DFT results

| formula | space group | case | experimental value | functional | volume [Å³/atom] |
|---|---|---|---|---|---|
| ruthenium metal (Ru) | - | at a pressure of 3 GPa | Ru (P63/mmc) at ambient pressure: volume 13.55 Å³/atom (diffraction) | GFN1-xTB (tight binding) | 13.9 |
| CsCl-type cobalt aluminide | - | ε_[001] = +1%, uniaxial | - | r2SCAN meta-GGA | 11.3 |
| Pb2SnSe2Te | I4/mmm | - | - | DFT-LDA | 28.2 |
| Mo | Im-3m | - | volume 15.59 Å³/atom (diffraction) | EAM (force field) | 15.6 |
| Cd₂CaP₂ | P3̄m1 | +1.2% (0001) biaxial strain | unstrained Cd2CaP2 (P-3m1): volume 22.28 Å³/atom (diffraction) | DFT-LDA | 21.2 |
| CdMgS₂ | P3m1 | ε_[0001] = -1.5%, uniaxial | - | PET-OMAD-S+D3(BJ) (machine-learned potential) | 22.8 |
| wurtzite cadmium telluride | P6₃mc | - | CdTe (F-43m): volume 34.01 Å³/atom (diffraction) | DFT-LDA | 33.6 |
| indium(III) phosphide (InP) | - | -0.75% (001) biaxial strain | unstrained InP (F-43m): volume 25.27 Å³/atom (diffraction) | RPBE | 26.9 |
| zinc-blende aluminium phosphide | - | - | - | MS2 | 20.5 |
| rock-salt scandium mononitride | - | - | volume 10.94 Å³/atom (diffraction) | DFT-LDA | 10.9 |
| niggliite (SnPt) | - | - | volume 19.78 Å³/atom (diffraction) | DFT (PBEsol) | 20.0 |
| rock-salt zirconium mononitride | - | +2.4% (001) biaxial strain | unstrained ZrN (Fm-3m): volume 11.99 Å³/atom (diffraction) | r2SCAN meta-GGA | 12.5 |
| Ga₂InAs₃ | I4̄m2 | - | - | PBE+D3(BJ) | 24.9 |
| Tl₃Lu | Pm3̄m | - | volume 25.18 Å³/atom (diffraction) | DFT-LDA | 23.8 |
| TiCd | P4/nmm | - | volume 18.88 Å³/atom (diffraction) | vdW-DF-C09 | 18.2 |
| W₃V | Fm3̄m | - | - | PW91 | 15.6 |
| wurtzite zinc telluride | - | at a pressure of 6 GPa | ZnTe (P63mc) at ambient pressure: volume 27.59 Å³/atom (diffraction) | bond-order (force field) | 25.3 |
| thallium metal (Tl) | P6₃/mmc | at a pressure of 0.5 GPa | Tl (P63/mmc) at ambient pressure: volume 28.04 Å³/atom (5 K, diffraction) | PET-OMat-S (machine-learned potential) | 31.0 |
| InLaGe | P6₃/mmc | - | - | r2SCAN meta-GGA | 26.4 |
| body-centered tetragonal indium | - | - | volume 26.14 Å³/atom (diffraction) | DFT (PBEsol) | 25.6 |
| cubic antiperovskite Ca₃NSb | - | -3% (111) biaxial strain | unstrained Ca3NSb (Pm-3m): volume 22.87 Å³/atom (diffraction) | PBE+D4 | 21.7 |
| anti-NiAs-type niobium mononitride | - | - | volume 10.55 Å³/atom (diffraction) | vdW-DF | 11.1 |
| zinc-blende ZnS | F-43m | - | volume 20.51 Å³/atom (diffraction) | LAK | 20.4 |
| beta′-AgMg | - | at a pressure of 2.5 GPa | AgMg (Pm-3m) at ambient pressure: volume 16.85 Å³/atom (diffraction) | DFT (PBEsol) | 17.1 |
| antifluorite rubidium selenide | - | - | volume 42.97 Å³/atom (diffraction) | r2SCAN meta-GGA | 43.5 |
| cuprite (copper(I) oxide) | - | - | volume 12.96 Å³/atom (diffraction) | PET-OMat-S (machine-learned potential) | 13.1 |
| rock-salt potassium bromide | - | - | volume 35.94 Å³/atom (diffraction) | DFT (PBE) | 37.6 |
| rock-salt tantalum monocarbide | Fm3̄m | - | volume 11.04 Å³/atom (diffraction) | DFT (PBE) | 11.2 |
| hexagonal tungsten carbide | - | - | volume 10.38 Å³/atom (300 K, diffraction) | DFT (PBEsol) | 10.3 |
| B3 zinc(II) oxide | - | ε_[111] = -4.5%, uniaxial | unstrained ZnO (P63mc): volume 11.90 Å³/atom (293 K, diffraction) | revPBE | 12.5 |
| Ge3Si | P3m1 | - | - | r2SCAN meta-GGA | 22.0 |
| TiP-type zirconium monoarsenide | P6₃/mmc | +3.6% (0001) biaxial strain | unstrained ZrAs (P63/mmc): volume 20.16 Å³/atom (diffraction) | DFT (PBEsol) | 20.6 |